First-principles data

- Pb8Ti15TcO39N (Pm): r²SCANh calculated band gap 2.07 eV
- Sr2AgTcO6 (P21/c): DFT-HSE06 calculated band gap 1.36 eV
- MgBeSi2P4 (#7): HSEsol calculated band gap 2.21 eV
- Nb3Mo18Tc4S47 (niobium molybdenum technetium sulfide) (#143): DFT-HSE06 calculated band gap 0.92 eV
- Au2TeBr6 (#148): G0W0 with spin-orbit coupling calculated band gap 2.20 eV
- YBi3O6 (yttrium bismuth oxide) (#148): DFT-HSE06 calculated band gap 3.67 eV
- SrCuScS3 (Cmcm): DD-r²SCANH with spin-orbit coupling calculated band gap 2.13 eV; vs experiment: band gap 2.24 eV (powder, diffuse reflectance)
- Ru2SnTe (ruthenium tin telluride) (#31): DFT-HSE06 calculated band gap 0.00 eV
- B15PN16 (P-3m1): HSE06+D3 calculated band gap 3.72 eV
- intermetallic RbPt2Zn3 (#63): DFT-r2SCAN calculated band gap 0.00 eV
- Mg3HgSe4 (P-43m): DFT-HSE06 calculated band gap 2.33 eV
- Li3NbS4 (lithium niobium sulfide) (#217): DFT-HSE06 calculated band gap 2.23 eV
- RaSn2O5 (radium tin oxide) (#64): DFT-HSE06 calculated band gap 3.18 eV
- Cu6GeSi2S9 (#1): DFT-HSE06 calculated band gap 1.61 eV
- Ba5PtSe4 (barium platinum selenide) (#87): DFT-HSE06 calculated band gap 3.07 eV
- Ba3Ga4O6(AsO4)2 (#150): DFT-HSE06 calculated band gap 4.28 eV